{"formula": "ordered GaSe0.5S0.5", "sg": "R3m", "case": "two-dimensional crystal, 2-layer", "xc": "HSE06@PBE", "remark": "doubtful", "ionization potential [eV]": 6.40}
{"formula": "ordered Mg0.5Zn0.5O", "sg": "R3m", "case": "(11-20) surface, 9.8 Å thick layer", "xc": "PBE+D3", "ionization potential [eV]": 5.53}
{"formula": "MgCd3S2Se2", "sg": "Cm", "case": "(010) surface, 10.5 Å thick layer", "xc": "GGA-PBEsol", "ionization potential [eV]": 5.96}
{"formula": "silica", "case": "(001) slab, ~9 Å thick", "xc": "GGA-PBEsol", "ionization potential [eV]": 8.10}
{"formula": "R-niobium pentoxide", "sg": "C2/m", "case": "(100) surface, 6.4 Å thick layer", "lab value": "Nb2O5 (phase not stated): ionisation energy = 7.79 eV", "xc": "GGA-PBEsol", "ionization potential [eV]": 5.84}
{"formula": "TlAs", "sg": "F-43m", "case": "(110) surface, 13.5 Å film", "xc": "r²SCAN", "ionization potential [eV]": 4.81}
{"formula": "ordered ZnS0.5Se0.5", "sg": "P3m1", "case": "(11-20) surface, 9.6 Å thick layer", "xc": "BLYP+D3", "ionization potential [eV]": 5.66}
{"formula": "4H-silicon carbide", "case": "(10-10) surface, 10.7 Å slab, dangling bonds saturated with H", "xc": "r²SCAN", "ionization potential [eV]": 5.17}
{"formula": "B1 magnesium sulfide", "case": "(001) surface, 10.4 Å thick layer", "xc": "GGA-PBEsol", "ionization potential [eV]": 5.63}
{"formula": "ScInAl2N4", "sg": "P3m1", "case": "(11-20) surface, 6.6 Å film", "xc": "GGA-PBE", "ionization potential [eV]": 4.82}
{"formula": "lithium telluride", "case": "(111) slab, approximately 11 Å thick, with In on the outermost Li sites", "xc": "HSE03", "ionization potential [eV]": 4.70}
{"formula": "bismuth oxyselenide", "sg": "I4/mmm", "case": "(101) surface, 7.4 Å thick layer", "lab value": "Bi2O2Se (I4/mmm): ionisation energy = 5.1 eV (n-type, valence band level)", "xc": "GGA-PBEsol", "ionization potential [eV]": 4.76}
{"formula": "bismuth selenide", "case": "two-dimensional crystal", "xc": "GGA-PBEsol", "ionization potential [eV]": 5.94}
{"formula": "rutile germanium dioxide", "sg": "P4_2/mnm", "case": "(001) surface, 4.3 Å thick layer", "xc": "revTPSS", "ionization potential [eV]": 6.94}
{"formula": "beta-gallium(II) sulfide", "case": "two-dimensional crystal, 3-layer", "lab value": "GaS (P63/mmc): ionisation energy = 6.5 eV (ultraviolet photoemission in ultrahigh vacuum)", "xc": "PBE+D3(BJ)", "ionization potential [eV]": 5.85}
{"formula": "ordered Cd0.5Hg0.5Te", "sg": "R3m", "case": "(11-20) surface, 4.6 Å thick layer", "xc": "HSE06", "ionization potential [eV]": 5.61}
{"formula": "ordered Sn0.5Ge0.5O2", "sg": "I4_1md", "case": "(110) surface, 4.7 Å thick layer", "xc": "PBE+D3", "ionization potential [eV]": 8.05}
{"formula": "germanium phosphide", "case": "two-dimensional crystal", "xc": "r²SCAN", "ionization potential [eV]": 5.91}
{"formula": "LiGaAsI", "sg": "R3m", "case": "(11-20) surface, 6.2 Å thick layer", "xc": "HSE06@PBE", "ionization potential [eV]": 5.50}
{"formula": "cubic SrF2", "sg": "Fm-3m", "case": "(311) surface, 5.3 Å film", "lab value": "SrF2 (Fm-3m): ionisation energy = 10.96 eV (printed as work function, counted from valence band top)", "xc": "GGA-PBEsol", "ionization potential [eV]": 5.78}
{"formula": "zinc-blende gallium phosphide", "sg": "F-43m", "case": "(110) surface, 11.5 Å thick layer", "lab value": "ionisation energy = 6.01 eV ((110) face)", "xc": "PBE+D3(BJ)", "ionization potential [eV]": 5.34}
{"formula": "alpha-magnesium hydride", "sg": "P4_2/mnm", "case": "(100) surface, 15.6 Å thick layer", "xc": "r2SCAN+D3(BJ)-ATM", "ionization potential [eV]": 6.38}
{"formula": "ordered Sc0.5Al0.5N", "sg": "R-3m", "case": "(11-20) surface, 7.6 Å thick layer", "xc": "SCAN", "ionization potential [eV]": 3.90}
{"formula": "MgCO3", "sg": "Pnma", "case": "(110) surface, 9.4 Å film", "xc": "revTPSS", "ionization potential [eV]": 6.60}